First-principles data

Fe<sub>4</sub>PbBaO<sub>8</sub> [Imm2] / r2SCAN / maximum atom-resolved spin moment 3.840 Bohr magnetons
alpha-rhombohedral boron, +3% strain along [1-100], no Poisson relaxation / PBE0@PBE / theoretical minimum direct band gap 3.261 eV [measured: B (amorphous): smallest direct gap = 2.08 eV (298 K, onset of direct absorption, tentative assignment, 0.37 um film, optical absorption)]
PbZnSSe [P4/mmm] / LDA / atomic volume 21.9 A^3/atom
α-SnO [P4/nmm] / PBE+D3(BJ) / a-axis lattice constant 3.838 Å / cell parameter along the c axis 4.760 Å / ρ 6.383 g cm⁻³ / nearest-neighbor distance averaged over all atoms 2.241 Å [measured: a = 3.79, c = 4.83 Å (romarchite), density = 6.25 g/cm³ (tetragonal, PbO (red) type)]
CdZnO2 [R-3m] / PBEsol (remark: doubtful: it includes the strain energy of another functional's geometry) / E<sub>f</sub> -1.16 eV/atom
calcium hydride (CaH<sub>2</sub>) [P4<sub>2</sub>/mnm], at p = 16 GPa / PBE / atomic volume 11.4 A^3/atom [measured: CaH2 (Pnma) at ambient pressure: volume = 11.98 Å³/atom (diffraction)]
BiSnSbTe<sub>4</sub>, isolated sheet / PBE / a-axis lattice constant 4.412 Å / nearest-neighbor distance averaged over all atoms 3.106 Å / z<sub>max</sub> − z<sub>min</sub> of the atomic positions 11.23 Å / shortest Sb nearest-neighbour distance 3.029 Å / maximum first-shell bond length around antimony 3.222 Å
defect chalcopyrite cadmium gallium telluride / AM05 / theoretical minimum direct band gap 1.144 eV
Ga<sub>2</sub>Ru [Fddd] / r2SCAN / bulk modulus B<sub>0</sub> 179 GPa
MnCaSe<sub>3</sub> [I4/m], +1.5% biaxial strain parallel to (110) / PBE (remark: not the ground state; doubtful: the cells may differ in a second way, such as a distortion that only some of them made, so their differences needn't come from the stated change) / net magnetic moment μ 0.06 μB/atom
w-BN [P63mc], +3% uniaxial strain along [11-20], other dimensions held / PBEsol / ε<sub>s</sub> 7.0 [measured: unstrained BN (phase not stated): static permittivity = 4.2 (ceramic, at 60 Hz)]
WPO<sub>5</sub> [Pnma] / MS2 (remark: doubtful) / near-Fermi-level density of states (DOS, window half-width ≈ 0.4 eV) 0.370 states/eV per atom
MoWSe<sub>2</sub>Te<sub>2</sub> [P-6m2], uniaxially strained by +1% along [11-20] / rev-vdW-DF2 / theoretical minimum direct band gap 0.752 eV
Nb<sub>2</sub>Ti<sub>2</sub>HfN<sub>5</sub> [R3m] / PBEsol / near-Fermi-level density of states (DOS, window half-width ≈ 0.2 eV) 0.370 states/eV per atom
NbW [Pm-3m], at p = 4 GPa / PBE / atomic volume 16.7 A^3/atom
Ta2Nb4S15 [Cm] / r2SCAN / E<sub>f</sub> -0.86 eV/atom
rock salt beryllium telluride / PBE / near-Fermi-level density of states (DOS, window half-width ≈ 0.2 eV) 0.310 states/eV per atom / average v<sub>F</sub> 6.770 10⁵ m/s / E − E<sub>ZB</sub> 508.7 meV per atom
CdZnTe2 [Pmn21], +1% biaxial strain in the (001) plane / HSE06@PBE / theoretical E<sub>g</sub> 1.59 eV
Pd<sub>5</sub>Pt<sub>3</sub>Si<sub>4</sub> [P3m1] / PBE (remark: doubtful: it includes the strain energy of another functional's geometry) / E<sub>f</sub> -0.57 eV/atom
AlGaNAs [Pmm2] / PBE / DOS at the Fermi level 0.175 states/eV per atom / average v<sub>F</sub> 4.127 10⁵ m/s
cubic BaSnO3 [Pm-3m] / LDA / bulk modulus B<sub>0</sub> 164 GPa [measured: bulk modulus = 146 GPa (cubic, ceramic)]
GaAlO3 [R-3], R-3 order with 62% unlike pairs / GLLB-SC / theoretical E<sub>g</sub> 6.05 eV [measured: GaAlO3 (alloy, R-3c): band gap = 6.45 eV (film, XPS energy-loss onset)]
platinum diselenide (PtSe<sub>2</sub>), isolated sheet / PET-OMat-S (machine-learned potential) (remark: without LO-TO splitting) / highest-frequency Γ mode without LO–TO splitting 222 cm^-1
TiZrSe<sub>4</sub>, isolated sheet / PBE / workfunction 5.30 eV